Q: What does HSE06 give for ScGaO3 (P63/mmc)?
A: The calculated width of the largest electronic gap close to E_F is 3.787 eV and the calculated energy separation between the highest filled and lowest empty states is 3.787 eV.

Q: What does r2SCAN give for tellurium (P3121)?
A: The cell volume per atom is 36 Å^3/atom.
In experiments on it, the volume is 33.99 Å³/atom (diffraction).

Task: estimate the r2SCAN result for the (001) face of In2SnBr2I2 (C2/m) (15.0 Å thin film).
Answer: surface energy γ 0.1 J m⁻²

Q: What does r2SCAN give for the (010) face of Mg2CdS3 (Fdd2) (12.1 Å thin film)?
A: The IP is 6.6 eV.

Q: What does LDA give for oxygen-site arsenic in a sheet of OsTlOCl4 (on 1 of 4 sublattice sites)?
A: The work function φ is 6.5 eV.

Q: What does PBE0@PBE give for the (11-20) face of Cd2HgS3 (P3m1) (8.3 Å thin film)?
A: The conduction band minimum below the vacuum level is 4.0 eV.

Q: What does SOGGA give for Co substituting for Ir in HfIrCu4 (F-43m) (1 in 4)?
A: The substitution energy E_sub is 1.3 eV.

Task: estimate the r2SCAN+SOC result for the (110) face of InGa2As3 (C2221) (16.5 Å thin film) (remark: doubtful: it includes the strain energy of another functional's geometry).
Answer: surface energy γ 0.9 J m⁻²

Task: estimate the Stillinger-Weber (force field) result for ordered Cd0.25Hg0.25Zn0.5Te (I-4).
Answer: bulk modulus 48 GPa

Q: What does PBEsol give for rhodium-site platinum in B2 rhodium aluminide (Pm-3m) (on 1 of 16 sublattice sites)?
A: The N(E) within ~0.4 eV of E_F is 0.386 states/eV per atom.

Q: What does HSE06 give for a neutral boron self-interstitial in CaPt3B (Pm) (30-atom cell, chemical potentials of the pure elements) (remark: doubtful: it includes the strain energy of another functional's geometry)?
A: The formation energy E_f is 0.4 eV.

Task: estimate the PBEsol result for ScZr2Rh4Zn (R-3m) (remark: without LO-TO splitting).
Answer: ω_max(Γ) 263 1/cm

Task: estimate the PBEsol result for SrPbSe2 (R-3m).
Answer: static dielectric constant 26

Q: What does HSE06 give for ZnPbF6 (R-3)?
A: The calculated VBM–CBM gap is 4.0 eV.

Task: estimate the HSE06 result for Ta substituting for Ga in zinc-blende GaSb (F-43m) (12.5% Ta) (remark: doubtful: the cell isn't fully relaxed).
Answer: calculated width of the largest electronic gap close to E_F 0.301 eV, calculated energy separation between the highest filled and lowest empty states 0.301 eV, cell spin magnetic moment 2 μ_B and max. atomic spin moment m_s 1.271 μ_B
In the lab, undoped GaSb (zincblende, F-43m) shows a band gap of 0.7 eV (300 K).

Task: estimate the r2SCAN result for the (110) face of CaMgLaAg (P4mm) (10.6 Å thin film).
Answer: work function φ 3.0 eV

Q: What does r2SCAN give for Hf2Ta3Si4 (P21/c)?
A: The min. internuclear distance is 2.408 Å.

Task: estimate the r2SCAN result for selenium-site phosphorus in BeZn3Se4 (P-43m) (on 1 of 16 sublattice sites).
Answer: lattice parameter a 5.524 Å, ⟨d⟩ from the doped site to its 4 NNs 2.264 Å and volume change per atom -0.861 %

Task: estimate the PBEsol result for a neutral vacant tellurium site (site 3 of 3) in copper germanium telluride (Cc) (36-atom cell, chemical potentials of the pure elements).
Answer: formation energy E_f 1.7 eV

Q: What does r2SCAN give for silver-site cadmium in MgLaAg2 (P63/mmc) (on 1 of 16 sublattice sites)?
A: The N(E) within ~0.4 eV of E_F is 0.692 states/eV per atom.

Q: What does r2SCAN+D3(BJ) give for CsKNaP (P-3m1) (remark: doubtful)?
A: The directional harmonic mean hole mass ⟨1/m_h*⟩⁻¹ is 1.306 mₑ.

Q: What does HSE06 give for the (100) face of Nb6PtGa (I4/mmm) (11.9 Å thin film) (remark: doubtful: it includes the strain energy of another functional's geometry)?
A: The surface energy γ is 2.2 J m⁻².

Q: What does HSE06+D3 give for Sn2GeS2Se4 (C2/m)?
A: The calculated VBM–CBM gap is 1.2 eV.

Task: estimate the PBEsol result for a (10-10) film of CaAg2In (about 8 Å thick (on the ordered crystal's own axes), with Zn for the outermost Ag).
Answer: work function φ 3.4 eV

Q: What does HSE06 give for selenium-site bromine in La5GaSe4 (I4/m) (on 1 of 12 sublattice sites)?
A: The N(E) within ~0.4 eV of E_F is 0.374 states/eV per atom.

Q: What does PBEsol give for the (110) face of V3Cr5 (P4/mmm) (8.1 Å thin film)?
A: The surface energy γ is 3.3 J m⁻².

Task: estimate the PBEsol result for the (100) face of U2Fe2Sn (P4/mbm) (7.2 Å thin film) (remark: doubtful).
Answer: max. atomic spin moment m_s 1.231 μ_B

Task: estimate the PBEsol result for the (100) face of Ta8Ru (I4/mmm) (9.7 Å thin film).
Answer: calculated VBM–CBM gap 0.0 eV

Task: estimate the r2SCAN result for arsenic-site beryllium in tantalum arsenide (I41md) (on 1 of 18 sublattice sites).
Answer: substitution energy E_sub 3.0 eV

Q: What does r2SCAN give for phosphorus-site antimony (8-fold site) in La2ScRh4P3 (P-4m2) (on 1 of 12 sublattice sites)?
A: The lattice parameter a is 4.058 Å, the lattice parameter c is 10.92 Å, the ⟨d⟩ from the doped site to its 8 NNs is 2.850 Å and the volume change per atom is 1.704 %.

Task: estimate the r2SCAN+rVV10 result for As substituting for Te (next to 2 Mn and 1 Ti) in a sheet of Ti2MnTe6 (1 in 18).
Answer: N(E) within ~0.4 eV of E_F 0.354 states/eV per atom and max. atomic spin moment m_s 3.582 μ_B

Task: estimate the PBEsol result for PtNi8 (I4/mmm).
Answer: lattice parameter a 7.484 Å, lattice parameter c 3.527 Å, mass density 11.17 g/cm^3, average distance from each atom to its closest neighbor 2.438 Å and min. internuclear distance 2.427 Å